{"formula": "OsBeSi", "sg": "Pnma", "xc": "r2SCAN meta-GGA", "mean atomic volume [Å³ per atom]": 11.7}
{"formula": "Co(OH)2", "sg": "P-3m1", "xc": "r2SCAN meta-GGA", "E_form [eV per atom]": -1.05, "experiment": "formation enthalpy = -539.7 kJ/mol (298 K)"}
{"formula": "Sc3RhPd2Al3", "sg": "P-62m", "xc": "r2SCAN meta-GGA", "mean atomic volume [Å³ per atom]": 17.4}
{"formula": "Sr3Pt17Au5", "sg": "C2/m", "xc": "GGA-PBEsol", "E_form [eV per atom]": -0.32}
{"formula": "Lu2YHg3", "sg": "P-3m1", "xc": "r2SCAN meta-GGA", "D_calc [g/cc]": 11.86, "E_compound − E_competing phases [meV/atom]": 1, "cohesive energy [eV per atom]": 2.90, "density of states at the Fermi energy [per eV per atom]": 0.57}
{"formula": "IrTeI", "sg": "P2_1/c", "xc": "r²SCAN+rVV10", "mean atomic volume [Å³ per atom]": 27.3}
{"formula": "LuOCl", "sg": "P4/nmm", "case": "no spin", "xc": "HSE06+D3", "E_form [eV per atom]": -3.28, "experiment": "LuOCl (R-3m): formation enthalpy = -981 kJ/mol (powder, 298 K, oxide melt drop solution calorimetry)"}
{"formula": "FeHfCl6", "sg": "P-31c", "xc": "PBEsol+DMFT at 600 K", "relative spectral weight of the magnetic ions at the poorer edge of that gap [%]": 4}